Computed values

L12 Pd3Fe
functional: PBEsol+DMFT
theoretical band gap: 0.0 eV
observed: band gap 0 eV (a metal, no gap)

Co3NiS8 (C2/m)
functional: HSE06
theoretical band gap: 0.0 eV

IrCo4Al5 (Cmmm, orthorhombic), (100)-oriented surface, film 8.1 angstroms in thickness
functional: r2SCAN
theoretical band gap: 0.0 eV

Zn4Sn3GeN8 (P1, triclinic)
functional: GAM
theoretical band gap: 0.9 eV

CoNi (C2/m)
functional: PBEsol
theoretical band gap: 0.0 eV

Au6Cu3Ga2 (P-1), (100) surface, 9.1 Å film
functional: HSE06
theoretical band gap: 0.0 eV

MgWO4 (C2/c, monoclinic), nanosheet, 2 layers thick
functional: OFR2
theoretical band gap: 4.1 eV
observed: bulk MgWO4 (wolframite, monoclinic, P2/c): band gap 4.06 eV

Mn3Ir (Pm-3m, cubic), (111)-oriented surface, film 8.2 angstroms in thickness
functional: HISS
theoretical band gap: 0.0 eV
observed: bulk Mn3Ir (L12 (AuCu3 type), Pm-3m): band gap 0 eV (metallic, no gap)

CdZnSeTe (Cc), (010) surface, 17.2 Å film
functional: HSE06
theoretical band gap: 2.1 eV

La2YIn3Te6 (C2/m, monoclinic)
functional: HSE06
theoretical band gap: 0.7 eV

RbBaBr3 (Pmmn, orthorhombic), (100)-oriented surface, film 4.9 angstroms in thickness
functional: HSE06
theoretical band gap: 5.2 eV

BaCu2Al (Pmmn, orthorhombic)
functional: TM
theoretical band gap: 0.0 eV

CsRbAg2S6 (C2)
functional: TPSS
theoretical band gap: 1.7 eV

beta-Ga2Se3 (Cc)
functional: M06-HF
theoretical band gap: 7.2 eV
observed: band gap 1.98 eV (β, 300 K, electrical)

BaAgHgGa3 (P63/mmc, hexagonal)
functional: PBEsol
theoretical band gap: 0.0 eV

ScAg8 (I4/mmm, tetragonal)
functional: HISS
theoretical band gap: 0.0 eV